r2SCAN+rVV10 run on ScFe6Ge4 in R-3m, (0001) surface, 19.6 Å film (remark: not the ground state) finished: net magnetization = 1.44 μB/atom
hybrid DFT (HSE06) run on Na3FeSiCO7 in P21/m (remark: not the ground state) finished: net magnetization = 0.38 μB/atom
hybrid DFT (HSE06) run on Co3AuN in Pm-3m finished: net magnetization = 1.10 μB/atom
DFT (PBEsol) run on MnFe2Ni3 in P4/nmm, (100) surface, 5.2 Å film finished: net magnetization = 1.85 μB/atom
hybrid DFT (HSE06) run on La2MnNiO6 in P21/c finished: net magnetization = 0.50 μB/atom; vs measured: net moment 0.495 μB/atom (roughly, at 5 K, from the saturation magnetisation, on a polycrystal)
hybrid DFT (HSE06) run on CoAgCu in C2/m, (110) surface, 10.1 Å film (remark: doubtful: the cells may be in different spin or electronic states, so their differences needn't come from the stated change) finished: net magnetization = 0.67 μB/atom
DFT (r2SCAN) run on Mn2IrO4 in Cmmm finished: net magnetization = 1.29 μB/atom
DFT (r2SCAN) run on Mg2MnNi3 in P63/mmc, (10-10) surface, 12.7 Å film finished: net magnetization = 0.74 μB/atom
DFT (PBEsol) run on FeCo4 in I4/m, (101) surface, 7.6 Å film finished: net magnetization = 1.95 μB/atom
DFT (PBEsol) run on Ni2AgIn2, (11-20) film, about 9 Å thick, with Co for the outermost Ag finished: net magnetization = 0.16 μB/atom
BLYP run on Cr2Co3Ir3 in Fmmm (remark: doubtful) finished: net magnetization = 0.01 μB/atom
HSE12s run on NiCo2Pd in P3m1 finished: net magnetization = 1.18 μB/atom
DFT (PBEsol) run on RhCo2Al3 in P4/mmm finished: net magnetization = 0.02 μB/atom
optB88-vdW run on Tl2MnSnTe4 in I-42m (remark: not the ground state) finished: net magnetization = 0.62 μB/atom
HISS run on CoNiCu in P4mm, (110) surface, 5.2 Å film finished: net magnetization = 0.93 μB/atom
hybrid DFT (HSE06) run on CoPt in P4/nmm, (001) surface, 21.7 Å film (remark: doubtful: the cells may be in different spin or electronic states, so their differences needn't come from the stated change) finished: net magnetization = 1.18 μB/atom